Computed values

Task: estimate the r2SCAN meta-GGA result for tetragonal SnSi4CGe4 [I-4m2].
Answer: volume 20 Å³/atom

Task: estimate the N12-SX result for trigonal AcLi3As2 [P-3m1].
Answer: volume 20 Å³/atom

Task: estimate the PET-MAD-S 1.6 (machine-learned potential) result for CdAlInS2Te2 [C2].
Answer: volume 30 Å³/atom

Q: What does HSE06 hybrid DFT give for cubic AlAgPtRu [F-43m] (remark: doubtful)?
A: The volume is 15 Å³/atom.

Q: What does r2SCAN meta-GGA give for TiCu2Al [P63/mmc]?
A: The volume is 14 Å³/atom.
In the lab, TiCu2Al (Fm-3m) shows a volume of 13.66 Å³/atom (diffraction).

Task: estimate the HSE06 hybrid DFT result for hexagonal Al2PtIrMg4 [P-6m2] (under biaxial strain of -2% in the (0001) plane).
Answer: volume 17 Å³/atom

Q: What does r2SCAN+D3(BJ) give for orthorhombic Se [C2221] (ε_[100] = +0.5%, uniaxial) (remark: doubtful: it relaxed to a cell whose proportions differ from the given one's by over 8%)?
A: The volume is 29 Å³/atom.
In the lab, unstrained Se (P21/c) shows a volume of 29.81 Å³/atom (299 K, diffraction).

Q: What does EAM (force field) give for orthorhombic Al2NiAgCo4 [Cmmm]?
A: The volume is 13 Å³/atom.

Q: What does r2SCAN+D3(BJ) give for monoclinic Sn2ZrS2Se4 [Cm] (under an applied pressure of 4 GPa)?
A: The volume is 23 Å³/atom.

Q: What does PET-OMat-S (machine-learned potential) give for Fe3PtNi12 [P4/mmm]?
A: The volume is 11 Å³/atom.

Task: estimate the optB88-vdW result for monoclinic NiPdGe2 [P21/m] (under an applied pressure of 6 GPa).
Answer: volume 15 Å³/atom

Task: estimate the r2SCAN meta-GGA result for monoclinic TiHfCSi [Pm] (under biaxial strain of +1% in the (100) plane).
Answer: volume 14 Å³/atom